Computed values

crystal	space group	system	method	remark	result	experiment
indium suboxide	Pn-3m	-	PBE	-	volume per atom 22.4 Å³/atom	-
Mg3Sb2	Pn-3m	-	LDA	doubtful: the gap is so narrow that the bands may be crossed or inverted	calculated smallest direct gap 0.097 eV	-
ordered CuGa<sub>0.5</sub>Al<sub>0.5</sub>O<sub>2</sub>	P-3m1	-	revPBE	-	volume per atom 11.2 Å³/atom	-
K<sub>5</sub>AgS<sub>3</sub> (potassium silver sulfide)	P-62m	-	PBE	-	ΔH<sub>f</sub> -0.83 eV per atom	-
Cd3 S1 Se5 Zn3	P3m1	-	PET-OMAD-S (machine-learned potential)	-	c<sub>44</sub> 16.94 GPa; Poisson's ratio (Hill) 0.345; longitudinal acoustic velocity (polycrystalline average) 3.935 km s⁻¹; transverse wave speed c<sub>T</sub> in a polycrystalline solid 1.916 km s⁻¹; Debye temperature from elastic constants 220.2 K	-
rock-salt NaF	Fm-3m	-	GLLB-SC	-	calculated smallest direct gap 12.48 eV	band gap 11.5 eV (approximate value)
ordered Cd<sub>0.5</sub>Zn<sub>0.5</sub>Se	R3m	-	WC	-	energy per atom referenced to the P3m1 structure -2.78 meV per atom	-
AlBN2	Pmc21	+1% uniaxial strain along [100]	HSE06@PBE	-	calculated smallest direct gap 6.000 eV	-
magnesium metavanadate	C2/m	at 2 GPa	PBEsol	-	lowest Γ-point phonon frequency excluding acoustic modes (imaginary reported as negative) 175.6 cm^-1; mean clamped-ion dielectric constant 5.588; static refractive index n(0) averaged over directions 2.364	-
gamma-TiCu	P4/nmm	-	PBEsol	-	density 6.691 g/cm^3; mean distance to the closest neighbouring atom 2.565 Å; lattice parameter a 3.077 Å; lattice parameter c 5.842 Å; minimum Cu–neighbor distance d<sub>min</sub> 2.524 Å	a = 3.12, c = 5.9 Å (γ, B11); TiCu (amorphous): density 6.25 g/cm³
Co<sub>2</sub>Cu<sub>3</sub> intermetallic	R-3m	-	EAM (force field)	-	lowest Γ-point phonon frequency excluding acoustic modes (imaginary reported as negative) 66.66 cm^-1	-
C1 Ge3	C2/m	-	LDA	-	N(E) within ~0.2 eV of E<sub>F</sub> 0.074 states/eV per atom	-
WRu<sub>2</sub>N<sub>3</sub> (tungsten ruthenium nitride)	P-6m2	-	PBEsol	-	density 11.72 g/cm^3; mean distance to the closest neighbouring atom 2.084 Å; lattice parameter a 2.883 Å; lattice parameter c 8.424 Å; ⟨d⟩ from the Ru site to its 6 NNs 2.234 Å	-
MgZnO2	Pmc21	-	rigid-ion Morse (force field)	-	volume per atom 11.8 Å³/atom	-
ordered Si<sub>0.5</sub>Ge<sub>0.5</sub>	P2<sub>1</sub>/m	-	MACE-MPA-0 (machine-learned potential)	without LO-TO splitting	highest phonon wavenumber at q = 0 (without LO–TO splitting) 411 cm^-1	Si0.5Ge0.5 (diamond-type random alloy, Fd-3m): highest zone-centre phonon 490 cm⁻¹ (film, 300 K, Raman scattering)
B1 potassium hydride	-	-	HSE06@PBE	-	calculated smallest direct gap 4.501 eV	-